Calculated properties

With GW (G0W0 from PBE), we obtain for rubidium bromide (RbBr) (Pm-3m, cubic) (biaxial ε∥ = +2%, (001) plane) a computed band gap of 6.65 eV. When unstrained RbBr (rock salt, Fm-3m) is measured, the band gap is 7.2 eV (mostly low-temperature values).

With PBE, we obtain for CrVO4 (P-421m) (-1.2% biaxial strain in the (100) plane) a volume of 9.8 Å³ per atom. Measurements on unstrained CrVO4 (Cmcm) find a volume of 11.38 Å³/atom (diffraction).

Calculations on ordered RuSi0.25Ge0.75 (R3, rhombohedral) with PET-OMat-S (machine-learned potential) yield a volume of 14.3 Å³ per atom.

With PBEsol, we obtain for Cd2AgSn2 (I41/amd) a density ρ of 7.893 g/cc, a mean NN distance of 2.847 Å, an a-axis length of 4.496 Å, a c-axis lattice parameter of 23.74 Å and a mean bond length between the Cd site and its 12 nearest neighbours of 3.292 Å.

Calculations on LaPdSn (P-62m, hexagonal) with LDA yield an electronic DOS in a window of about ±0.2 eV centered on the Fermi energy of 0.294 states/eV per atom.

Calculations on ordered HfNiGe0.5Si1.5 (Pm, monoclinic) with PBE yield a heat of formation of -0.38 eV/atom.

Calculations on wurtzite indium arsenide (P63mc, hexagonal) with r2SCAN+SOC yield a compression modulus of 57 GPa. Measurements on InAs (F-43m) find a bulk modulus of 61 GPa.

Calculations on B2NP (P3m1, trigonal) with r2SCAN (remark: without LO-TO splitting) yield a highest optical phonon frequency at Γ of 970 cm-1.

With r2SCAN, we obtain for Ca2ScMnO5 (Ima2, orthorhombic) a maximum spin magnetic moment on a single atom of 3.690 Bohr magnetons.

Calculations on Al3P2As (P3m1, trigonal) with PBEsol yield a conduction-band effective mass of 0.32 m₀.

Calculations on CrPtS4 (P2/m) (+2% biaxial strain in the (100) plane) with vdW-DF-cx yield a net magnetic moment μ of 0.42 μB per atom.

Calculations on La2RuAlO6 (P4/mmm, tetragonal) with r2SCAN yield a net magnetic moment μ of 0.10 μB per atom.

With optB88-vdW, we obtain for hexagonal diamond silicon (P63/mmc, hexagonal) a lowest zone-centre optic mode frequency (negative when imaginary) of 105.0 cm-1.

Calculations on PdPtTe2Se2 (P2/m) with PBEsol yield a density ρ of 9.020 g/cc, a mean NN distance of 2.584 Å, an a-axis length of 5.015 Å, a lattice parameter b of 3.874 Å, a c-axis lattice parameter of 6.774 Å and a conventional unit-cell parameter β of 91.88 degrees.

Calculations on CdZn2Te3 (C2221, orthorhombic) (+2.25% biaxial strain in (100), no Poisson relaxation) with GLLB-SC yield a hole conductivity effective mass (directional harmonic mean) of 0.229 m₀.

Calculations on Ruddlesden–Popper Sr3V2O7 with PBE+U yield a heat of formation of -2.98 eV/atom.

With LAK, we obtain for Ti3Pt (Pm-3n) an electronic DOS in a window of about ±0.2 eV centered on the Fermi energy of 1.137 states/eV per atom.

With vdW-DF-cx, we obtain for TaSbCl (P3m1, trigonal) (external pressure of 2 GPa) an electronic DOS in a window of about ±0.2 eV centered on the Fermi energy of 0.427 states/eV per atom and an average vF of 5.393 10⁵ m/s.

Calculations on NaBiO2 (R-3m) with PBE yield a density ρ of 7.026 g/cc, a mean NN distance of 2.469 Å, an a-axis length of 3.543 Å, a c-axis lattice parameter of 17.22 Å and a mean bond length between the Na site and its 6 nearest neighbours of 2.562 Å.

Calculations on ThTi2O6 (C2/c) (-0.5% uniaxial strain along [010]) with PBEsol yield a hole conductivity effective mass (directional harmonic mean) of 2.378 m₀, an energy relative to the unstrained structure of 0.165 meV atom⁻¹ and a tension-positive uniaxial stress of -0.856 GPa.

With LDA, we obtain for ordered InSb0.75P0.25 (P-43m, cubic) a volume of 31.2 Å³ per atom.

Calculations on ordered ZnTe0.75S0.25 (P-43m, cubic) with PBEsol yield a volume of 25.6 Å³ per atom.

Calculations on YSc4GaN6 (Cmmm, orthorhombic) with r2SCAN+rVV10 yield a hole conductivity effective mass (directional harmonic mean) of 0.364 m₀.

Calculations on ordered In0.5Ga0.5N (Pmc21, orthorhombic) (uniaxial [001] strain of -0.5%) with PBE yield a maximum distance from In to its first-shell neighbors of 2.186 Å.